According to DFT-PBE, Pb2ZnO3 (Immm) has a cell volume per atom of 16 Å^3/atom.

At the DFT (LDA) level, RuCu (P-6m2) shows a cell volume per atom of 12 Å^3/atom.

At the DFT-PBE level, Sn₃GeO₈ (Immm) (-0.75% uniaxial strain parallel to [010]) shows a cell volume per atom of 12 Å^3/atom.

According to DFT-r2SCAN, AuCu3-type YTl3 (Pm-3m) has a cell volume per atom of 26 Å^3/atom. In the lab, it shows a volume of 25.63 Å³/atom (diffraction).

At the DFT-PBEsol level, YSc3AlInN6 (Pmm2) (-0.8% uniaxial strain along [100]) shows a cell volume per atom of 12 Å^3/atom.

At the DFT-PBEsol level, PtNiCu₂ (C2/m) shows a cell volume per atom of 12 Å^3/atom.

At the DFT-PBE level, FePd2Ge2 (Pmma) shows a cell volume per atom of 16 Å^3/atom.

According to non-SCC DFTB (tight binding), silicon(IV) oxide (P6₃22) has a cell volume per atom of 15 Å^3/atom. Experiment gives SiO2 (P3221) a volume of 12.56 Å³/atom (298 K, diffraction).

According to MACE-MPA-0 (machine-learned potential), MoAl₂ (I4/mmm) has a cell volume per atom of 15 Å^3/atom.

According to MACE-MPA-0 (machine-learned potential), TiHfCN (R3m) (+2.4% uniaxial strain along [1-100]) has a cell volume per atom of 11 Å^3/atom.

At the DFT-PBE level, Sn3CdHgSe5 (Cm) shows a cell volume per atom of 27 Å^3/atom.

According to MACE-MPA-0 (machine-learned potential), Co₅Ag₂Cu (P3m1) (biaxial ε∥ = -2.25%, (0001) plane) has a cell volume per atom of 13 Å^3/atom.

At the TPSS level, Ge₃S₂Se (I4/mmm) shows a cell volume per atom of 21 Å^3/atom.

At the DFT-PBE level, HfSiC₂ (P3m1) shows a cell volume per atom of 13 Å^3/atom.

At the PET-MAD-S 1.6 (machine-learned potential) level, GeHf2C2Sn (Imm2) shows a cell volume per atom of 19 Å^3/atom.

At the DFT (LDA) level, SnPbSi₂Ge₄ (I4̄) (biaxial ε∥ = +2%, (001) plane) shows a cell volume per atom of 25 Å^3/atom.

At the GFN1-xTB (tight binding) level, InGa₃N₃Sb (Pmm2) shows a cell volume per atom of 16 Å^3/atom.

At the DFT-PBEsol level, Zn2SSe (Cm) (-0.5% biaxial strain in the (100) plane) shows a cell volume per atom of 21 Å^3/atom.

According to MACE-MPA-0 (machine-learned potential), BaSrZrPbO₆ (Pmmm) has a cell volume per atom of 16 Å^3/atom.

At the DFT-PBEsol level, Zr₃CN (R3̄) (-1.6% uniaxial strain parallel to [0001]) shows a cell volume per atom of 14 Å^3/atom.

According to DFT-r2SCAN, defect chalcopyrite cadmium selenogallate (I4̄) (biaxial ε∥ = +1.5%, (001) plane) has a cell volume per atom of 26 Å^3/atom. In the lab, unstrained CdGa2Se4 (I-4) shows a volume of 25.28 Å³/atom (diffraction).

At the PET-OMat-S (machine-learned potential) level, IrMoO₄ (Cmmm) (pressure: 5 GPa) (remark: not the ground state) shows a cell volume per atom of 11 Å^3/atom.

According to CHGNet 0.3.0 (machine-learned potential), cadmium monosulfide (P6₃mc) has a cell volume per atom of 26 Å^3/atom. As measured, CdS (F-43m) has a volume of 24.81 Å³/atom (diffraction).

According to DFT-PBEsol, Sc4GaAlAs6 (P3m1) has a cell volume per atom of 26 Å^3/atom.

At the PET-OMat-S (machine-learned potential) level, Al₄AsSb₂P (Pm) shows a cell volume per atom of 26 Å^3/atom.

According to PET-OMat-S (machine-learned potential), potassium hexabromoselenate(IV) (Fm3̄m) (+1% uniaxial strain parallel to [110]) has a cell volume per atom of 34 Å^3/atom. Experiment gives unstrained K2SeBr6 (Fm-3m) a volume of 30.91 Å³/atom (diffraction).

At the DFT-r2SCAN level, gamma''-iron mononitride shows a cell volume per atom of 9 Å^3/atom. Experiment gives FeN (F-43m) a volume of 9.99 Å³/atom (diffraction).

According to MACE-MPA-0 (machine-learned potential), zirconium(IV) oxide (Pbca) has a cell volume per atom of 14 Å^3/atom. In the lab, ZrO2 (P21/c) shows a volume of 11.73 Å³/atom (298 K, diffraction).

According to PET-OMAD-S (machine-learned potential), D023 hafnium trialuminide has a cell volume per atom of 17 Å^3/atom.

At the PBE+U level, VGa₃O₆ (R3) shows a cell volume per atom of 10 Å^3/atom.

According to DFT-r2SCAN, Hf₃ZrO₈ (Pmm2) (pressure: 6 GPa) has a cell volume per atom of 11 Å^3/atom.

At the DFT-PBEsol level, Mg₆S₅Se (P3m1) shows a cell volume per atom of 23 Å^3/atom.